First-principles data

BiSbSeTe<sub>2</sub>, sheet, uniaxially strained in-plane by +3%, normal to a shortest lattice vector
functional: DFT-PBEsol
electron affinity (EA): 4.70 eV

tetragonal BaTiO3 in P4mm, -0.5% uniaxial strain along [001]
functional: TPSS
theoretical minimum direct band gap: 2.531 eV
experiment: unstrained BaTiO3 (tetragonal, P4mm): smallest direct gap 3.13 eV (single crystal, 298 K, from k^2 extrapolation, optical absorption edge)

BiScSeTe<sub>2</sub>, sheet, uniaxial strain ε<sub>xx</sub> = +1.2%, x ∥ shortest lattice vector
functional: DFT-r2SCAN
VBM depth below vacuum: 5.58 eV

Al<sub>6</sub>PAs<sub>2</sub>Sb<sub>3</sub> in P3m1, biaxial ε<sub>∥</sub> = +1.5%, (0001) plane
functional: DFT-PBEsol
remark: without LO-TO splitting
highest phonon wavenumber at q = 0 (without LO–TO splitting): 417 cm⁻¹

CdInGaSe4 in I-4
functional: HSE06@PBE
theoretical band gap: 1.94 eV

gold in Fm-3m
functional: DFT-PBEsol
electronic density of states at the Fermi level N(E<sub>F</sub>): 0.284 states/eV per atom
mean magnitude of the group velocity on the Fermi surface: 13.35 10⁵ m/s
modulus of rigidity (Hill average): 25.46 GPa
VRH Young's modulus: 72.80 GPa
elastic tensor component C<sub>11</sub>: 192.0 GPa
elastic tensor component C<sub>12</sub>: 163.7 GPa
experiment: shear modulus 28.2 GPa (polycrystal), Young's modulus 81 GPa (fcc, 293 K), C11 191 GPa (fcc), C12 169.7 GPa (single crystal, 0 K)

ordered AlAs<sub>0.5</sub>Sb<sub>0.5</sub> in Pmn2<sub>1</sub>
functional: DFT-HSE06
theoretical minimum direct band gap: 1.586 eV

In2GaP3 in I-4m2, -2% biaxial strain in the (110) plane
functional: DFT-PBEsol
average volume per atom: 23.1 Å³/atom

Sc<sub>5</sub>AlN<sub>6</sub> in P31m
functional: DFT-PBE
average volume per atom: 13.0 Å³/atom

NiAs-type molybdenum mononitride, biaxial ε<sub>∥</sub> = +0.75%, (11-20) plane
functional: PET-OMAD-S (machine-learned potential)
strain energy E<sub>s</sub>: 2.259 meV atom⁻¹
mean in-plane stress (negative in compression): 4.793 GPa

LaBiAl2O6 in R32, +2.25% shear strain between [1-100] and [0001]
functional: DFT-PBEsol
remark: doubtful: the cells may differ in a second way, such as a distortion that only some of them made, so their differences needn't come from the stated change
average nearest-neighbor distance: 1.999 Å

TiMoS<sub>3</sub> in P2<sub>1</sub>/m, biaxial ε<sub>∥</sub> = -2.25%, (001) plane
functional: MACE-MPA-0 (machine-learned potential)
average volume per atom: 16.5 Å³/atom

ordered Zr<sub>0.5</sub>Ti<sub>0.5</sub>O<sub>2</sub> in P2<sub>1</sub>/c
functional: DFT-PBEsol
formation energy: -3.26 eV/atom
experiment: ZrTiO4 (Pbcn): formation enthalpy -2024.1 kJ/mol (298 K)

willemite-II Si3N4 in I-43d, at 8 GPa
functional: WC
theoretical band gap: 3.91 eV
experiment: Si3N4 (Fd-3m) at ambient pressure: band gap 5.05 eV

MgY<sub>2</sub>Te<sub>4</sub> in P-6m2, biaxial ε<sub>∥</sub> = -1%, (0001) plane
functional: HSE06@PBE
theoretical minimum direct band gap: 1.878 eV

Ga<sub>2</sub>PN in P-4m2, under an applied pressure of 4 GPa
functional: HSE06+D3(BJ)-ATM
theoretical band gap: 0.35 eV

Cr<sub>2</sub>Br<sub>5</sub> in C2/c
functional: MACE-MPA-0 (machine-learned potential)
remark: without LO-TO splitting
highest phonon wavenumber at q = 0 (without LO–TO splitting): 238 cm⁻¹

Ga2NAs in P3m1, on the lattice of Ga2NP
functional: DFT-PBEsol
DOS within ~0.2 eV of E<sub>F</sub>: 0.095 states/eV per atom
modulus of rigidity (Hill average): 49.18 GPa
VRH Young's modulus: 131.2 GPa
elastic tensor component C<sub>11</sub>: 192.7 GPa
elastic tensor component C<sub>12</sub>: 89.49 GPa
elastic tensor component C<sub>13</sub>: 93.45 GPa

ordered W<sub>0.25</sub>Mo<sub>0.75</sub> in P2/m, (001) plane strained biaxially by +3%, remaining dimensions unchanged
functional: DFT-PBE
DOS within ~0.2 eV of E<sub>F</sub>: 0.592 states/eV per atom

Hf<sub>3</sub>Mo<sub>2</sub>N<sub>5</sub> in Immm
functional: PW91
DOS within ~0.2 eV of E<sub>F</sub>: 0.434 states/eV per atom

Ti<sub>7</sub>NiSi<sub>8</sub> in Cm
functional: DFT-PBEsol
DOS within ~0.4 eV of E<sub>F</sub>: 0.517 states/eV per atom

CsO<sub>3</sub>Cl in Pmn2<sub>1</sub>
functional: DFT (LDA)
theoretical minimum direct band gap: 4.569 eV

zinc metastannate in R32
functional: DFT-r2SCAN
m<sub>h</sub>* (harmonic average over directions): 1.660 m0

SbGa<sub>3</sub>P<sub>4</sub> in R3m
functional: DFT-PBEsol
DOS within ~0.2 eV of E<sub>F</sub>: 0.338 states/eV per atom